Q: What does r2SCAN+rVV10 give for the (001) surface plane of NaTaO3 (sodium tantalate) (C2/m)?
A: The semilocal electron affinity χ = E_vac − EC is 1.72 eV and the semilocal ionization energy is 5.94 eV.

Q: What does r2SCAN+rVV10 give for the (110) surface plane of podlesnoite (BaCa2C2O6F2) (remark: about 1.7 eV more on a face of like energy)?
A: The semilocal electron affinity χ = E_vac − EC is 0.03 eV and the semilocal ionization energy is 5.42 eV.

Task: estimate the r2SCAN+rVV10 result for the (211) surface plane of cubic pyrochlore calcium pyrotantalate (remark: a learned potential puts a cut that couldn't be used 0.17 J/m² lower).
Answer: semilocal electron affinity χ = E_vac − EC 2.32 eV and semilocal ionization energy 5.09 eV

Q: What does r2SCAN+rVV10 give for the (01-11) surface plane of Lu2O2S (lutetium oxysulfide) (P-3m1)?
A: The semilocal electron affinity χ = E_vac − EC is 2.28 eV and the semilocal ionization energy is 5.72 eV.

Q: What does r2SCAN+rVV10 give for the (20-1) surface plane of Ga2Cu2TeS3 (C2)?
A: The semilocal electron affinity χ = E_vac − EC is 4.20 eV and the semilocal ionization energy is 5.20 eV.

Q: What does r2SCAN+rVV10 give for the (10-10) surface plane of 2H delafossite silver indium oxide?
A: The semilocal electron affinity χ = E_vac − EC is 5.16 eV and the semilocal ionization energy is 5.91 eV.

Q: What does r2SCAN+rVV10 give for the (110) surface plane of GaCd2CuTe4 (I-42m)?
A: The semilocal electron affinity χ = E_vac − EC is 4.30 eV and the semilocal ionization energy is 5.09 eV.

Q: What does r2SCAN+rVV10 give for the (100) surface plane of NbRbSBr4 (C2)?
A: The semilocal electron affinity χ = E_vac − EC is 5.23 eV and the semilocal ionization energy is 7.10 eV.

Q: What does r2SCAN+rVV10 give for the (001) surface plane of SmRbGeSe4 (P2_12_12_1) (remark: 4f levels left out)?
A: The semilocal electron affinity χ = E_vac − EC is 1.93 eV and the semilocal ionization energy is 3.87 eV.

Q: What does r2SCAN+rVV10 give for the (010) surface plane of SnMgLa2O6 (P2_1/c)?
A: The semilocal electron affinity χ = E_vac − EC is 1.57 eV and the semilocal ionization energy is 6.43 eV.

Q: What does r2SCAN+rVV10 give for the (110) surface of zinc-blende CdTe (F-43m)?
A: The semilocal electron affinity χ = E_vac − EC is 4.33 eV and the semilocal ionization energy is 5.50 eV.
Measurements on the (110) surface of CdTe (F-43m) find an ionisation energy of 5.78 eV ((110) face). Measurements on CdTe (zinc blende, F-43m) find an electron affinity of 4.28 eV (300 K).

Task: estimate the r2SCAN+rVV10 result for the (110) surface plane of antiperovskite BiCa3N (remark: about 1.0 eV more on a face of like energy).
Answer: semilocal electron affinity χ = E_vac − EC 1.19 eV and semilocal ionization energy 1.88 eV

Task: estimate the r2SCAN result for the (010) surface plane of P2Te2O9 (Cc) (remark: a learned potential puts a cut that couldn't be used 0.10 J/m² lower).
Answer: semilocal electron affinity χ = E_vac − EC 4.19 eV and semilocal ionization energy 8.38 eV

Task: estimate the r2SCAN+rVV10 result for the (001) surface plane of MgCu2GeSe4 (I-42m).
Answer: semilocal electron affinity χ = E_vac − EC 4.41 eV and semilocal ionization energy 4.90 eV

Task: estimate the r2SCAN+rVV10 result for the (001) surface plane of NbCuK2Se4 (Fddd).
Answer: semilocal electron affinity χ = E_vac − EC 2.91 eV and semilocal ionization energy 4.76 eV

Task: estimate the r2SCAN+rVV10 result for the (110) surface plane of ordered Sn0.5Ge0.5O2 (Cmmm) (remark: from the mean of two faces 0.4 eV apart; about 0.7 eV less on a face of like energy).
Answer: semilocal electron affinity χ = E_vac − EC 6.41 eV and semilocal ionization energy 8.26 eV